1. ordered Sb2Se1.5Te1.25S0.25, two-dimensional crystal, +2% in-plane biaxial strain: LDA mean distance to the nearest neighbour 2.729 Å, height between the outermost atoms 10.98 Å, shortest distance from Te to its first shell of neighbours 2.824 Å, longest distance from Te to its first shell of neighbours 3.336 Å
2. LT-TiPtGe: r2SCAN calculated smallest direct gap 1.981 eV
3. monoclinic aluminum orthotantalate (AlTaO4) (C2/c), +2.25% (001) biaxial strain, out-of-plane dimension fixed: HSE06@PBE calculated band gap 5.2 eV
4. AuGaSe2 (I-42m): PBE volume 34 Å³ per atom
5. trigonal MgCdPI (P3m1), +0.5% equibiaxial strain in (0001): PBE+D3(BJ) lattice constant a 4.367 Å, lattice constant c 7.442 Å, density 3.980 g/cm³, mean distance to the nearest neighbour 2.564 Å, shortest distance from P to its first shell of neighbours 2.408 Å, longest distance from P to its first shell of neighbours 2.523 Å
6. tetragonal ordered Sc0.5Ga0.5N (P4/mmm), constrained to the ScAlN2 lattice: PBE elastic constant C44 159.9 GPa
7. orthorhombic MgAl3 (Cmmm), -1.5% equibiaxial strain in (001): MEAM (force field) lowest optical phonon at the zone centre (negative if imaginary) 142.2 cm⁻¹
8. monoclinic ordered Hg0.25Zn0.75S0.5Se0.5 (Cm), uniaxial [100] strain of +1.5%: PBEsol volume 22 Å³ per atom
9. MoAl5 (P6322): AM05 volume 15 Å³ per atom [experiment: volume 15.43 Å³/atom (diffraction)]
10. orthorhombic WSnS4 (Imma): r2SCAN density of states within about 0.4 eV of the Fermi level 0.357 states/eV per atom
11. alpha-lithium metagallate (R-3m), uniaxial [0001] strain of -1.5%: PBEsol lattice constant a 2.921 Å, lattice constant c 14.21 Å, density 5.154 g/cm³, mean distance to the nearest neighbour 2.032 Å, shortest distance from Ga to its first shell of neighbours 2.002 Å, longest distance from Ga to its first shell of neighbours 2.002 Å [experiment: unstrained LiGaO2 (R-3m): a = 2.911, c = 14.466 Å (powder); unstrained LiGaO2 (orthorhombic, class 2mm, Pna21): density 4.19 g/cm³]
12. In2BSb3 (Imm2), -2.4% uniaxial strain along [001]: r2SCAN density of states within about 0.2 eV of the Fermi level 0.050 states/eV per atom, energy relative to the unstrained cell 3.410 meV/atom, uniaxial stress, positive in tension -1.518 GPa